tetragonal Fe2Co3Ag3 (#99) was studied in SevenNet-0 (machine-learned potential), where its enthalpy of formation equals 0.21 eV/atom.
Within DFT-PBE, tetragonal La2TiGaO6 (#123) (remark: doubtful: it includes the strain energy of another functional's geometry) is found to have an enthalpy of formation of -2.81 eV/atom.
monoclinic ordered Ge0.125Si0.875 (#8) (initialized in the P1 phase) was studied in DFT-PBE (remark: doubtful: it includes the strain energy of another functional's geometry), where its enthalpy of formation equals 0.01 eV/atom.
monoclinic Pb2SSeTe2 (#12) was studied in SevenNet-0 (machine-learned potential), where its enthalpy of formation equals -0.09 eV/atom.
tetragonal Li2FeTe2 (#115) (moments aligned ferromagnetically) was studied in DFT-PBE, where its enthalpy of formation equals -0.48 eV/atom.
Within rSCAN, In2PAs (P-4m2) is found to have an enthalpy of formation of -0.37 eV/atom.
AuCu3-type YSn3 (#221) was studied in DFT (LDA), where its enthalpy of formation equals -0.47 eV/atom. Measurements on it find a formation enthalpy of -209.2 kJ/mol (calorimetry).
Within DFT-PBE, orthorhombic TbNiSn (#62) is found to have an enthalpy of formation of -0.67 eV/atom.
Within DFT-PBEsol, CdHf5 (P-62m) is found to have an enthalpy of formation of 0.02 eV/atom.
Within PET-OMAD-S (machine-learned potential), SiSn (C2/c) is found to have an enthalpy of formation of 0.09 eV/atom.
orthorhombic Cr2SbBr2I (#25) was studied in DFT (LDA), where its enthalpy of formation equals -0.42 eV/atom.
Within MACE-MPA-0 (machine-learned potential), trigonal Ta3Nb3C2N4 (#164) is found to have an enthalpy of formation of -0.81 eV/atom.
Within DFT-r2SCAN, a sheet of SnSSe is found to have an enthalpy of formation of -0.45 eV/atom.
Within DFT (LDA), monoclinic ordered SnS1.5Se0.5 (#6) (remark: doubtful: it includes the strain energy of another functional's geometry) is found to have an enthalpy of formation of -0.48 eV/atom.
Within DFT-PBE, trigonal Hg3S2Se (#156) is found to have an enthalpy of formation of -0.17 eV/atom.
monoclinic Ga4B2N3Sb3 (#8) was studied in PBEsol+D3 (remark: doubtful: it includes the strain energy of another functional's geometry), where its enthalpy of formation equals 0.04 eV/atom.
Within RPBE, VPtNi (Imm2) (remark: doubtful: it includes the strain energy of another functional's geometry) is found to have an enthalpy of formation of -0.43 eV/atom.
Within MACE-MPA-0 (machine-learned potential), monoclinic La4O3Te3 (#10) is found to have an enthalpy of formation of -2.28 eV/atom.
orthorhombic ordered VSn0.5Ge0.5 (#47) was studied in WC (remark: doubtful: it includes the strain energy of another functional's geometry), where its enthalpy of formation equals 0.11 eV/atom.
Within DFT-r2SCAN, hexagonal LaAuSn (#186) is found to have an enthalpy of formation of -0.97 eV/atom.
A sheet of MoWTe4 was studied in MACE-MPA-0 (machine-learned potential), where its enthalpy of formation equals -0.22 eV/atom.
Within DFT-PBE, hexagonal NbCrSi (#189) is found to have an enthalpy of formation of -0.51 eV/atom.
A sheet of GeSb2S4 was studied in PET-MAD-S 1.6 (machine-learned potential), where its enthalpy of formation equals -0.20 eV/atom.
hexagonal InBGe (#194) was studied in PET-OMAD-S (machine-learned potential), where its enthalpy of formation equals 0.42 eV/atom.
tetragonal W2Mo2GeSi7 (#99) was studied in WC (remark: doubtful: it includes the strain energy of another functional's geometry), where its enthalpy of formation equals -0.43 eV/atom.
Within PET-OMat-S (machine-learned potential), tetragonal FePt2Ni (#123) is found to have an enthalpy of formation of -0.22 eV/atom.
Within DFT-PBEsol, tetragonal CaNi2As2 (#139) is found to have an enthalpy of formation of -0.71 eV/atom.
Within PET-OMAD-S (machine-learned potential), cubic MgCdIn4Se8 (#216) is found to have an enthalpy of formation of -0.61 eV/atom.
monoclinic ordered Ge2.5Sn0.5N4 (#6) was studied in DFT-PBE, where its enthalpy of formation equals 0.10 eV/atom.
CaInAs (P3m1) was studied in DFT-PBE, where its enthalpy of formation equals -0.68 eV/atom.
Within PET-OMat-S (machine-learned potential), tetragonal Y2Sc3N5 (#139) is found to have an enthalpy of formation of -1.84 eV/atom.
Within DFT-r2SCAN, trigonal Hg3S2Te (#156) (remark: doubtful: it includes the strain energy of another functional's geometry) is found to have an enthalpy of formation of -0.17 eV/atom.